Task: estimate the DFT-LDA result for AlCr₃B₄ in Pmmm.
Answer: electronic density of states near the Fermi level (within about 0.2 eV) 0.484 states/eV per atom

Task: estimate the r2SCAN meta-GGA result for SnNbZr₂Te₈ in P2/m.
Answer: calculated E_g 0.0 eV

Task: estimate the r2SCAN meta-GGA result for W₂ThLaB₈ in Amm2 ((001)-plane biaxial strain: +0.75%).
Answer: longest B–X distance (X = first-shell neighbor) 2.043 Å and strain along the (001) plane normal -0.375 %

Q: What does DFT (PBE) give for GaYO₃ in P3m1?
A: The volume per atom is 13 Å^3/atom.

Q: What does SevenNet-l3i5 (machine-learned potential) give for Zn₄SiS₆ in Cc?
A: The volume per atom is 20 Å^3/atom.

Task: estimate the r2SCAN meta-GGA result for Sr3AsBi in Pm-3m (at 1.5 GPa).
Answer: lattice constant a 5.766 Å, density ρ 4.737 g/cc, average distance from each atom to its closest neighbor 3.122 Å, shortest bond length from Sr to its first coordination sphere 2.883 Å, longest Sr–X distance (X = first-shell neighbor) 2.883 Å and volumetric strain -4.339 %

Q: What does MACE-MPA-0 (machine-learned potential) give for NiCoFe₂B₄ in Pm (+3.6% shear deformation between [001] and [010])?
A: The strain energy is 5.859 meV per atom and the shearing stress is 6.663 GPa.

Q: What does DFT-LDA give for TiNbGe₂ in Cmmm?
A: The volume per atom is 16 Å^3/atom.

Q: What does AM05 give for TiNi austenite?
A: The calculated E_g is 0.0 eV.
When TiNi (Pm-3m) is measured, the band gap is 0 eV (austenite, metallic, no gap).

Task: estimate the DFT (PBE) result for alpha-quartz silica in P3₂21 (remark: doubtful).
Answer: hole effective mass (harmonic mean over directions) 3.200 m0

Task: estimate the r2SCAN meta-GGA result for D022 VPt3 in I4/mmm.
Answer: volume per atom 15 Å^3/atom
Experiment gives VPt3 (I4/mmm) a volume of 14.58 Å³/atom (diffraction).

Task: estimate the DFT (PBEsol) result for NbTa₂K₃O₉ in P4/mmm (remark: without LO-TO splitting).
Answer: highest phonon wavenumber at q = 0 (without LO–TO splitting) 827 cm⁻¹

Q: What does DFT (PBEsol) give for GaYP₂ in P3m1?
A: The conduction-band effective mass is 0.11 m0.

Q: What does DFT (PBEsol) give for YGa2AlP4 in Cm (at 1.5 GPa)?
A: The volume per atom is 22 Å^3/atom.

Q: What does PET-OMAD-S (machine-learned potential) give for Zr₂HfN₃ in Cm?
A: The formation energy from the elements is -1.9 eV per atom.

Task: estimate the DFT (PBE) result for CuPtMn in P3m1 (remark: not the ground state).
Answer: formation energy from the elements 0.0 eV per atom